compound; method; unit cell dimension a [angstrom]; cell parameter along the b axis [angstrom]; lattice constant c [angstrom]; experiment
MnP-type RhGe; DFT-r2SCAN; 5.660; 3.347; 6.418; a = 5.7, b = 3.25, c = 6.48 Å (diffraction, on the paper's own axes)